Formula	Space group	Case	Method	Remark	Result	experiment
tetragonal sodium lanthanum titanate	P4/mmm	-0.8% axial strain in the [110] direction	DFT (PBEsol)	-	strain energy per atom 0.651 meV/atom; uniaxial tensile stress (negative in compression) -2.074 GPa	-
orthorhombic TiVO₄	Cmmm	-	BLYP	-	net magnetic moment μ 0.2 Bohr magnetons per atom	-
In2GaAs2Sb	Cm	+1.6% biaxial strain in the (100) plane, other dimensions held	PBE+D3(BJ)	-	computed Eg 0.0 eV	-
trigonal ordered AlSe₀.₅S₀.₅	P3̄m1	-	PET-OMAD-S+D3(BJ) (machine-learned potential)	-	formation energy -0.7 eV atom⁻¹	-
Mo2Se3Te	P3m1	+1.5% biaxial strain in the (0001) plane, other dimensions held	r2SCAN meta-GGA	-	computed Eg 0.6 eV	Mo2Se3Te (alloy, P63/mmc): optical gap = 1.42 eV (1 layer, photoluminescence peak)
Mn	Fm-3m	-	DFT (PBE)	doubtful	volumetric mass density 8.440 g/cm3; average nearest-neighbor distance 2.482 Å; length of lattice vector a 3.510 Å; mean bond length between the Mn site and its 12 nearest neighbours 2.482 Å	Mn (α, I-43m): density = 7.43 g/cm³ (298 K)
MgMn6Sn6	P6/mmm	-	DFT (PBEsol)	-	length of lattice vector a 5.363 Å; cell length c 8.793 Å; volumetric mass density 8.085 g/cm3; average nearest-neighbor distance 2.708 Å; shortest Mn–neighbor distance in the first coordination shell 2.681 Å; longest center-to-vertex distance in the Mn coordination polyhedron 2.759 Å	a = 5.524, c = 9.037 Å (single crystal, XRD)
theta-alumina	-	under 5 GPa pressure	PET-OMAD-S+D3(BJ) (machine-learned potential)	-	V/N 9 Å³ per atom	Al2O3 (C2/m) at ambient pressure: volume = 9.37 Å³/atom (diffraction)
rhombohedral HfTaN₂	R3m	-	DFT (PBEsol)	-	near-Fermi-level density of states (DOS, window half-width ≈ 0.2 eV) 0.436 states/eV per atom; Fermi-surface average of vF 5.178 10⁵ m/s; direction-averaged Drude plasma frequency 5.108 eV; intraband plasma energy for polarisation parallel to the basal plane 4.931 eV; unscreened plasma frequency along c 5.445 eV; ρ0λ averaged over transport directions 11.29 10⁻¹⁶ Ω m²	-
Mg2HgIn2Ga	Pm	-	DFT-LDA	-	V/N 21 Å³ per atom	-
In3GaSe4	P3m1	-	PBE+D3(BJ)	-	elastic modulus C13 11.30 GPa; elastic modulus C33 37.25 GPa; elastic modulus C44 8.59 GPa; Poisson's ratio (Voigt–Reuss–Hill average) 0.268	-
rhombohedral silver tantalate	R3̄c	-1.5% axial strain in the [0001] direction	DFT (PBEsol)	-	average electron effective mass 0.45 mₑ	-
hexagonal PbSrSn₂O₆	P6̄m2	-	DFT (PBEsol)	-	V/N 15 Å³ per atom	-
Mg2Cd2S3Se	Cmmm	+1% biaxial strain in the (010) plane	RPBE	-	computed lowest direct band-gap energy E_dir 0.192 eV	-
Cd4ZnS2Te3	R3m	-	PET-OMat-S (machine-learned potential)	-	V/N 31 Å³ per atom	-
In2Ga4As5Sb	P3m1	-2% uniaxial strain along [11-20]	r2SCAN meta-GGA	-	strain energy per atom 3.153 meV/atom; uniaxial tensile stress (negative in compression) -1.952 GPa	-
L12 Ni₃Fe	Pm3̄m	-	LAK	-	near-Fermi-level density of states (DOS, window half-width ≈ 0.2 eV) 0.513 states/eV per atom; spin polarisation of the electronic states near the Fermi level -52.74 %; maximum local spin moment 3.325 μB	ordered moment = 2.99 μB (Cu3Au type, for Fe, ordered state)
tetragonal Cu₂MnHfF₈	I4̄	-	PBE+U	-	net magnetic moment μ 0.4 Bohr magnetons per atom	-
orthorhombic Ca₂InN	Cmcm	-	DFT-LDA	-	formation energy -1.1 eV atom⁻¹	-
tetragonal BaSnO₂S	P4/mmm	-	DFT (PBE)	-	length of lattice vector a 4.274 Å; cell length c 5.062 Å; volumetric mass density 5.748 g/cm3; average nearest-neighbor distance 2.393 Å	-
trigonal ordered Ga₀.₅Al₀.₅N	P3m1	-	PET-OMat-S+D3(BJ) (machine-learned potential)	-	V/N 11 Å³ per atom	-
triclinic ordered NbAs₀.₂₅P₀.₇₅	P1	-	DFT-LDA	-	formation energy -1.0 eV atom⁻¹	-
trigonal TiW₃Al₂C₂	P3̄m1	P3̄m1-ordered, unlike-pair fraction 0%	DFT (PBEsol)	-	formation energy -0.2 eV atom⁻¹	-
monoclinic InGaAl₈As₁₀	Cm	-	PBE+D3(BJ)	-	average electron effective mass 0.09 mₑ	-
trigonal Cu₂NiO₂F	P3̄m1	-	PBE+U	-	V/N 10 Å³ per atom	-
trigonal LiCrTe₂	P3̄m1	-	AM05	-	net magnetic moment μ 0.8 Bohr magnetons per atom	-
6H-silicon carbide	-	+3% axial strain along [0001] at fixed cross-section	HSE06 hybrid DFT	-	computed lowest direct band-gap energy E_dir 4.098 eV	unstrained SiC (3C, F-43m): smallest direct gap = 6.0 eV (298 K)
tetragonal ordered Zr₀.₅Hf₀.₅O₂	I4̄m2	using the ZrTiO₄ cell parameters	DFT-LDA	-	directionally averaged hole effective mass (harmonic mean) 1.014 mₑ	-
Hf2ZrBC2	P3m1	+2% uniaxial strain along [0001]	DFT (PBE)	-	length of lattice vector a 3.300 Å; cell length c 8.481 Å; volumetric mass density 10.03 g/cm3; average nearest-neighbor distance 2.348 Å; shortest C–neighbor distance in the first coordination shell 2.316 Å; longest center-to-vertex distance in the C coordination polyhedron 2.347 Å	-
CrGaS₂Cl₂	-	two-dimensional structure	PBEsol+U	doubtful	electron affinity χ 6.0 eV	-
rock salt indium monoselenide	Fm3̄m	-	PBE+D3(BJ)	-	elastic modulus C44 14.29 GPa	-
monoclinic Hf₂ZrTiO₈	P2	-	DFT (PBEsol)	doubtful	directionally averaged hole effective mass (harmonic mean) 2.808 mₑ	-